Computed values

ordered Si2.5Ge0.5N4 [Pm, monoclinic] (under biaxial strain of +1.5% in the (001) plane) was studied in PBE, where its direction-averaged hole mass mh (harmonic mean) equals 1.074 m_e, its strain energy per atom equals 6.382 meV atom⁻¹ and its mean biaxial stress (tension positive) equals 6.213 GPa.
indium monotelluride [P63/mmc, hexagonal] was studied in PW91 (remark: doubtful: it includes the strain energy of another functional's geometry), where its energy relative to the R3m phase equals 48.39 meV atom⁻¹.
Within PBEsol, ordered Mo0.5W0.5Sb [P-3m1, trigonal] (remark: doubtful) is found to have a N(EF) of 0.618 states/eV per atom and an average Fermi velocity of 3.615 10⁵ m/s.
Within vdW-DF-C09, Ru7Co [Pmmm, orthorhombic] (remark: doubtful: it includes the strain energy of another functional's geometry) is found to have a formation energy of 0.14 eV/atom.
HfWCN [P3m1, trigonal] was studied in LDA, where its cell volume per atom equals 10.8 Å³/atom.
Within BLYP, La2YAlO6 [P4/mmm, tetragonal] is found to have an effective mass of electrons of 0.96 m_e.
Within PBEsol, LN-type zinc metastannate (-1% [11-20] uniaxial strain) is found to have a cell length a of 5.288 Å, a cell parameter along the c axis of 14.07 Å, a crystallographic density Dx of 6.833 g/cm^3, an avg. NN distance rNN of 2.005 Å, a shortest Sn–X distance (X in the first shell) of 2.043 Å and a d_max from Sn to its first coordination shell of 2.118 Å. Experiment gives unstrained ZnSnO3 (R3c) a = 5.262, c = 14.003 Å (powder).
Ti2NbN3 [P-3m1, trigonal] (-0.75% [0001] uniaxial strain) was studied in PET-OMat-S (machine-learned potential), where its cell volume per atom equals 10.1 Å³/atom.